{"formula": "sodium lithium bromide Na₃LiBr₄", "sg": "No. 215", "xc": "MS2", "volume [Å³ per atom]": 32.1}
{"formula": "lithium tantalum fluoride LiTaF₃", "sg": "No. 194", "case": "uniaxial [11̄00] strain of -2.4%", "xc": "PBEsol", "volume [Å³ per atom]": 17.1}
{"formula": "Bi₂SeTe₂", "sg": "No. 166", "xc": "LDA", "volume [Å³ per atom]": 31.3}
{"formula": "cubic indium mononitride", "xc": "r2SCAN+rVV10", "volume [Å³ per atom]": 15.5, "measured": "InN (P63mc): volume 15.39 Å³/atom (diffraction)"}
{"formula": "tetragonal bismuth(III) oxychloride", "sg": "No. 129", "case": "uniaxial [001] strain of +1%", "xc": "LDA", "volume [Å³ per atom]": 17.8, "measured": "unstrained BiOCl (P4/nmm): volume 18.49 Å³/atom (293 K, diffraction)"}
{"formula": "WSSe", "sg": "No. 187", "case": "-1.6% biaxial strain parallel to (0001)", "xc": "GFN1-xTB (tight binding)", "volume [Å³ per atom]": 17.4}
{"formula": "L12 trinickel aluminide", "case": "pressurized to 16 GPa", "xc": "EAM (force field)", "volume [Å³ per atom]": 10.2}
{"formula": "calcium iron rhodium carbide Ca₂FeRh₄C₄", "sg": "No. 69", "xc": "PBE", "volume [Å³ per atom]": 12.7}
{"formula": "ZrTiMo2Si4", "sg": "Pmm2", "xc": "PBE", "volume [Å³ per atom]": 15.9}
{"formula": "sodium octafluoroprotactinate", "sg": "No. 139", "case": "uniaxial [001] strain of +2.4%", "xc": "PBEsol", "volume [Å³ per atom]": 13.7, "measured": "unstrained Na3PaF8 (I4/mmm): volume 13.38 Å³/atom (100 K, diffraction)"}
{"formula": "aluminum indium gallium arsenide AlIn₂GaAs₄", "sg": "No. 111", "case": "uniaxial [001] strain of +1.6%", "xc": "r2SCAN", "volume [Å³ per atom]": 25.6}
{"formula": "rubidium nickel niobium oxide Rb₂Ni₂Nb₄O₁₃", "sg": "No. 12", "xc": "PBE+U", "volume [Å³ per atom]": 14.5}